{"compound": "Pb7F12Cl2", "space_group": "P-6, hexagonal", "system": "neutral fluorine vacancy defect (v(F)) (7-fold site), 42-atom cell", "method": "r²SCAN+rVV10", "calculated largest spacing between adjacent energy levels near the Fermi level [eV]": 2.751, "calculated HOMO-LUMO gap [eV]": 0.901}
{"compound": "3R-gallium monoselenide", "system": "tellurium incorporated on the selenium sublattice (Te(Se)) (site 2 of 2), 1 in 14", "method": "TASK", "calculated largest spacing between adjacent energy levels near the Fermi level [eV]": 2.094, "calculated HOMO-LUMO gap [eV]": 2.094, "expt.": "undoped GaSe (R3m): band gap = 2.01 eV (295 K, photoluminescence peak)"}
{"compound": "Ca2AgO6At", "space_group": "R3, rhombohedral", "system": "chlorine incorporated on the astatine sublattice (Cl(At)), 1 in 4", "method": "HSE06", "calculated largest spacing between adjacent energy levels near the Fermi level [eV]": 1.623, "calculated HOMO-LUMO gap [eV]": 0.273}
{"compound": "MnSnF6", "space_group": "P-1, triclinic", "system": "magnesium incorporated on the manganese sublattice (Mg(Mn)), 1 in 4", "method": "PBEsol", "calculated largest spacing between adjacent energy levels near the Fermi level [eV]": 1.065, "calculated HOMO-LUMO gap [eV]": 1.065}
{"compound": "RbKAgP", "space_group": "Amm2, orthorhombic", "system": "neutral silver-on-rubidium antisite defect (Ag(Rb)), 32-atom cell", "method": "r²SCAN+D3(BJ)-ATM", "calculated largest spacing between adjacent energy levels near the Fermi level [eV]": 1.083, "calculated HOMO-LUMO gap [eV]": 1.083}
{"compound": "Cu2ZnGeTe4", "space_group": "I-4", "method": "HSE06", "remark": "doubtful", "calculated largest spacing between adjacent energy levels near the Fermi level [eV]": 0.540}
{"compound": "Al5PSb4", "space_group": "I-4", "method": "r2SCAN", "calculated largest spacing between adjacent energy levels near the Fermi level [eV]": 1.509, "calculated HOMO-LUMO gap [eV]": 1.509}
{"compound": "NiVO4", "space_group": "Imma", "method": "HISS", "calculated largest spacing between adjacent energy levels near the Fermi level [eV]": 2.883, "calculated HOMO-LUMO gap [eV]": 2.883, "maximum site-projected spin moment [Bohr magnetons]": 0.932}
{"compound": "InAl4P4As", "space_group": "R3m, rhombohedral", "method": "HSE06", "calculated largest spacing between adjacent energy levels near the Fermi level [eV]": 1.926, "calculated HOMO-LUMO gap [eV]": 1.926}
{"compound": "gadolinium orthovanadate", "space_group": "I41/amd, tetragonal", "system": "lead incorporated on the vanadium sublattice (Pb(V)), 1 in 6", "method": "HSE06", "calculated largest spacing between adjacent energy levels near the Fermi level [eV]": 3.282, "calculated HOMO-LUMO gap [eV]": 0.000, "net spin magnetic moment per cell [Bohr magnetons]": 41, "maximum site-projected spin moment [Bohr magnetons]": 6.846}
{"compound": "MgPb3Se2Te2", "space_group": "R3m, rhombohedral", "system": "neutral tellurium-on-lead antisite defect (Te(Pb)) (site 2 of 3), 32-atom cell", "method": "HISS", "calculated largest spacing between adjacent energy levels near the Fermi level [eV]": 0.959, "calculated HOMO-LUMO gap [eV]": 0.959}
{"compound": "Li4SrBi2", "space_group": "R-3m, rhombohedral", "method": "r²SCAN+rVV10", "calculated largest spacing between adjacent energy levels near the Fermi level [eV]": 0.865, "calculated HOMO-LUMO gap [eV]": 0.865}
{"compound": "alpha-rhombohedral elemental boron", "system": "selenium on a lattice site (Se(B)) (7-fold site), 1 in 48", "method": "optB88-vdW", "calculated largest spacing between adjacent energy levels near the Fermi level [eV]": 0.602, "calculated HOMO-LUMO gap [eV]": 0.000, "expt.": "undoped B (β-rhombohedral, R-3m): band gap = 1.45 eV (indirect interband, 10B enriched, extrapolated to 0 K)"}
{"compound": "FrTlCl3", "space_group": "R-3, rhombohedral", "system": "indium incorporated on the thallium sublattice (In(Tl)) (site 1 of 2), 1 in 6", "method": "HLE17", "calculated largest spacing between adjacent energy levels near the Fermi level [eV]": 1.538, "calculated HOMO-LUMO gap [eV]": 1.538}
{"compound": "Mg2CdHgTe4", "space_group": "I-4, tetragonal", "system": "iodine incorporated on the tellurium sublattice (I(Te)), 1 in 16", "method": "HSE06", "calculated largest spacing between adjacent energy levels near the Fermi level [eV]": 1.894, "calculated HOMO-LUMO gap [eV]": 0.000}
{"compound": "Mo4S5Te3", "space_group": "Pm", "system": "neutral S interstitial, 24-atom cell", "method": "r²SCAN50", "remark": "doubtful: the cells may be in different spin or electronic states, so their differences needn't come from the stated change", "calculated largest spacing between adjacent energy levels near the Fermi level [eV]": 2.154, "calculated HOMO-LUMO gap [eV]": 2.154}
{"compound": "Ba2CaCr2O6", "space_group": "I4/mmm", "system": "neutral Cr vacancy, 44-atom cell", "method": "HSE06", "remark": "doubtful", "calculated largest spacing between adjacent energy levels near the Fermi level [eV]": 1.761}
{"compound": "Sr2PtNiO6", "space_group": "R-3, rhombohedral", "system": "neutral platinum-on-nickel antisite defect (Pt(Ni)), 40-atom cell", "method": "HSE06", "calculated largest spacing between adjacent energy levels near the Fermi level [eV]": 0.453, "calculated HOMO-LUMO gap [eV]": 0.453}
{"compound": "cubic perovskite potassium tantalum oxide", "method": "HSE06", "calculated largest spacing between adjacent energy levels near the Fermi level [eV]": 3.465, "calculated HOMO-LUMO gap [eV]": 3.465, "expt.": "band gap = 3.6 eV (powder, diffuse reflectance absorption spectroscopy)"}
{"compound": "Tl2TiFCl4", "space_group": "P4/mmm, tetragonal", "system": "selenium incorporated on the chlorine sublattice (Se(Cl)), 1 in 16", "method": "HSE06", "calculated largest spacing between adjacent energy levels near the Fermi level [eV]": 2.023, "calculated HOMO-LUMO gap [eV]": 2.023, "net spin magnetic moment per cell [Bohr magnetons]": 3, "maximum site-projected spin moment [Bohr magnetons]": 0.757}
{"compound": "Pb7S2Se3Te2", "space_group": "P-1, triclinic", "system": "antimony incorporated on the selenium sublattice (Sb(Se)) (site 1 of 2), 1 in 6", "method": "r2SCAN", "calculated largest spacing between adjacent energy levels near the Fermi level [eV]": 0.589, "calculated HOMO-LUMO gap [eV]": 0.000}
{"compound": "Mg2Cd2HgTe5", "space_group": "C2, monoclinic", "system": "neutral tellurium vacancy defect (v(Te)) (next to 1 Cd, 1 Hg and 2 Mg), 30-atom cell", "method": "HSE06", "calculated largest spacing between adjacent energy levels near the Fermi level [eV]": 2.144, "calculated HOMO-LUMO gap [eV]": 2.144}
{"compound": "ordered Sc0.5In0.5N", "space_group": "Pmmm, orthorhombic", "system": "neutral indium vacancy defect (v(In)) (site 1 of 2), 24-atom cell", "method": "HSEsol", "remark": "doubtful: the moment doesn't fit the electron count, so bands are partly filled on this k-mesh", "calculated largest spacing between adjacent energy levels near the Fermi level [eV]": 1.295, "calculated HOMO-LUMO gap [eV]": 0.000, "net spin magnetic moment per cell [Bohr magnetons]": 2.5, "maximum site-projected spin moment [Bohr magnetons]": 0.529}
{"compound": "ordered WS0.5Se1.5", "space_group": "P3m1, trigonal", "system": "molybdenum incorporated on the tungsten sublattice (Mo(W)) (site 4 of 4), 1 in 12", "method": "HISS", "calculated largest spacing between adjacent energy levels near the Fermi level [eV]": 1.285, "calculated HOMO-LUMO gap [eV]": 1.285}
{"compound": "AgAlGeS4", "space_group": "I-4", "system": "neutral S vacancy, 35-atom cell", "method": "PBEsol", "calculated largest spacing between adjacent energy levels near the Fermi level [eV]": 1.837, "calculated HOMO-LUMO gap [eV]": 1.837}
{"compound": "tetragonal indium(II) telluride", "space_group": "I4/mcm, tetragonal", "method": "HSE06", "remark": "doubtful", "calculated largest spacing between adjacent energy levels near the Fermi level [eV]": 0.417, "calculated HOMO-LUMO gap [eV]": 0.417, "expt.": "band gap = 0.4 eV (tetragonal TlSe-type, 77 K, scanning tunnelling spectroscopy)"}
{"compound": "K3TaSeTe3", "space_group": "R3m", "system": "neutral Te-on-Ta antisite, 32-atom cell", "method": "r²SCAN0", "remark": "doubtful", "calculated largest spacing between adjacent energy levels near the Fermi level [eV]": 1.665}
{"compound": "Ba3ZnN2O", "space_group": "P4/mmm, tetragonal", "method": "HISS", "calculated largest spacing between adjacent energy levels near the Fermi level [eV]": 1.607, "calculated HOMO-LUMO gap [eV]": 1.607}
{"compound": "chalcopyrite copper gallium ditelluride", "system": "cadmium incorporated on the copper sublattice (Cd(Cu)), 1 in 10", "method": "HSE06", "calculated largest spacing between adjacent energy levels near the Fermi level [eV]": 1.151, "calculated HOMO-LUMO gap [eV]": 0.000, "expt.": "undoped CuGaTe2 (chalcopyrite, I-42d): band gap = 1.24 eV"}
{"compound": "SiAs", "system": "neutral Si vacancy (site 3 of 3) in a sheet, 36-atom cell", "method": "HSE06", "calculated largest spacing between adjacent energy levels near the Fermi level [eV]": 0.958, "calculated HOMO-LUMO gap [eV]": 0.884}
{"compound": "Ga3PAs2", "space_group": "C222, orthorhombic", "system": "tin incorporated on the gallium sublattice (Sn(Ga)) (next to 2 As and 2 P), 16.7% Sn", "method": "r2SCAN", "calculated largest spacing between adjacent energy levels near the Fermi level [eV]": 0.772, "calculated HOMO-LUMO gap [eV]": 0.000}
{"compound": "thallium arsenic selenide", "space_group": "R3m, rhombohedral", "method": "HSE06@PBE", "calculated largest spacing between adjacent energy levels near the Fermi level [eV]": 1.201, "calculated HOMO-LUMO gap [eV]": 1.201, "expt.": "band gap = 1.3 eV"}